{"compound": "BaCuSO₆", "space_group": "P312, #149", "method": "MACE-MPA-0 (machine-learned potential)", "remark": "without LO-TO splitting", "highest-frequency Γ mode without LO–TO splitting [cm^-1]": 650}
{"compound": "Hf2CoAl4", "space_group": "Cm", "method": "MS-PBEl", "DOS within ~0.2 eV of E_F [states/eV per atom]": 0.628}
{"compound": "MoRu2Ni", "space_group": "P4/mmm", "system": "+1.6% uniaxial strain along [100]", "method": "MS2", "computed electronic band gap [eV]": 0.00}
{"compound": "silver tetrachloroaurate", "space_group": "C2/m, #12", "method": "optB88-vdW", "computed direct band gap [eV]": 1.053}
{"compound": "pyrochlore yttrium zirconate", "system": "+1.2% strain applied along the [001] axis", "method": "SevenNet-l3i5 (machine-learned potential)", "V/N [A^3/atom]": 13.6}
{"compound": "CoPtNiSi₃", "space_group": "Pmm2, #25", "method": "AM05", "remark": "doubtful: it includes the strain energy of another functional's geometry", "heat of formation [eV per atom]": -0.43}
{"compound": "Zr₃NiO", "space_group": "Cmcm, #63", "system": "+1% strain applied along the [100] axis", "method": "PBEsol", "V/N [A^3/atom]": 15.7}
{"compound": "Sc₃O", "space_group": "P6₃/mcm, #193", "method": "HSE06", "heat of formation [eV per atom]": -1.53}
{"compound": "ScAu₂Sn", "space_group": "R3̄m, #166", "method": "MACE-MPA-0 (machine-learned potential)", "V/N [A^3/atom]": 20.3}
{"compound": "AgZnTe2", "space_group": "I-42d", "system": "+3% uniaxial strain along [110], other dimensions held", "method": "HSE06", "computed electronic band gap [eV]": 0.00}
{"compound": "Cr₂S₃Se", "space_group": "P3m1, #156", "method": "rev-vdW-DF2", "remark": "doubtful: the gap is so narrow that the bands may be inverted", "orientationally averaged effective hole mass (harmonic average) [m0]": 2.273}
{"compound": "manganese ditelluride", "space_group": "R3̄m, #166", "system": "biaxial ε_∥ = -0.8%, (0001) plane", "method": "r2SCAN+rVV10", "total magnetic moment per atom [Bohr magnetons per atom]": 1.05}
{"compound": "La7YO12", "space_group": "Pm", "system": "at 12 GPa", "method": "r2SCAN", "a-axis lattice constant [Å]": 6.070, "unit cell dimension b [Å]": 3.497, "lattice parameter c [Å]": 13.39, "volumetric mass density [g cm⁻³]": 7.320, "mean NN distance [Å]": 2.362, "minimum distance from Y to its nearest neighbors [Å]": 2.295}
{"compound": "C2H6Hg", "space_group": "P21/c", "system": "at 0.5 GPa", "method": "rVV10", "computed direct band gap [eV]": 3.752}
{"compound": "zinc tantalate", "space_group": "P4₂/mnm, #136", "system": "biaxial ε_∥ = +1.5%, (100) plane", "method": "PBEsol", "median energy of optical transitions [eV]": 6.165, "strain-induced change in total energy [meV/atom]": 4.145, "direction-averaged in-plane stress σ_ip (positive for tension) [GPa]": 4.077}
{"compound": "TiPt2Al", "space_group": "P4/mmm", "system": "-2% biaxial strain in the (001) plane", "method": "HSE06", "V/N [A^3/atom]": 14.3}
{"compound": "Ce₂HfO₆", "space_group": "P3̄m1, #164", "method": "LDA", "remark": "doubtful", "effective mass of electrons [m0]": 3.97}
{"compound": "AuCuBr₆", "space_group": "R3̄, #148", "system": "biaxial ε_∥ = -2%, (0001) plane", "method": "GAM", "V/N [A^3/atom]": 29.6}
{"compound": "BaLa5Se8", "space_group": "I-4", "system": "on the lattice of BaLa5S8", "method": "r2SCAN", "computed electronic band gap [eV]": 0.00}
{"compound": "MnSe", "space_group": "P63mc", "method": "HSE06", "remark": "not the ground state", "V/N [A^3/atom]": 26.5, "experiment": "volume = 24.70 Å³/atom (diffraction)"}
{"compound": "MnCo₃Al₂", "space_group": "P3̄m1, #164", "system": "uniaxial strain ∥ [0001]: +3%, transverse dimensions constant", "method": "AM05", "DOS within ~0.4 eV of E_F [states/eV per atom]": 0.687, "spin polarization P close to the Fermi level [%]": 49.19, "maximum local spin moment [μB]": 2.620}
{"compound": "ZnCl2", "system": "sheet", "method": "vdW-DF-C09", "mean 2D Young's modulus [N/m]": 39.80}
{"compound": "UReB4", "space_group": "Cmmm", "method": "PBEsol", "computed electronic band gap [eV]": 0.00}
{"compound": "YbAu₂", "space_group": "Fd3̄m, #227", "method": "r2SCAN-L", "DOS within ~0.2 eV of E_F [states/eV per atom]": 0.587}
{"compound": "AgInSn", "space_group": "F-43m", "system": "on the lattice of CuInSn", "method": "PBEsol", "DOS within ~0.2 eV of E_F [states/eV per atom]": 0.327, "average Fermi velocity [10⁵ m/s]": 12.05, "modulus of rigidity (Hill average) [GPa]": 17.32, "Young's modulus E in the Hill approximation [GPa]": 49.67, "elastic stiffness coefficient c11 [GPa]": 147.4, "elastic stiffness coefficient c12 [GPa]": 114.1}
{"compound": "C26H8Br2F14N2O4", "space_group": "P-1", "system": "at 0.5 GPa", "method": "HSE06+D3", "V/N [A^3/atom]": 11.2, "experiment": "C26H8Br2F14N2O4 (P-1) at ambient pressure: volume = 11.57 Å³/atom (100 K, diffraction)"}
{"compound": "La₂NiHfO₆", "space_group": "R3̄, #148", "method": "PBEsol", "remark": "not the ground state", "maximum local spin moment [μB]": 1.564}
{"compound": "W₂RuCu", "space_group": "P4/mmm, #123", "method": "PET-OMat-S (machine-learned potential)", "modulus of rigidity (Hill average) [GPa]": 100.2, "Young's modulus E in the Hill approximation [GPa]": 263.9, "elastic stiffness coefficient c11 [GPa]": 305.8, "elastic stiffness coefficient c12 [GPa]": 233.8, "elastic stiffness coefficient c13 [GPa]": 184.2, "elastic stiffness coefficient c33 [GPa]": 349.5}
{"compound": "PtPdSb₄", "space_group": "R3̄m, #166", "method": "r2SCAN", "V/N [A^3/atom]": 23.9}
{"compound": "TiAlO₃", "space_group": "R3̄, #148", "system": "biaxial ε_∥ = +0.5%, (0001) plane", "method": "PBEsol", "total magnetic moment per atom [Bohr magnetons per atom]": 0.20}
{"compound": "MAX-phase Zr₂InN", "system": "-1% strain applied along the [0001] axis", "method": "r2SCAN+SOC", "DOS within ~0.2 eV of E_F [states/eV per atom]": 0.405, "strain-induced change in total energy [meV/atom]": 0.886, "uniaxial stress σ (positive in tension) [GPa]": -1.776}
{"compound": "Mg₅Cd", "space_group": "Amm2, #38", "method": "HSEsol", "remark": "doubtful", "DOS within ~0.2 eV of E_F [states/eV per atom]": 0.283}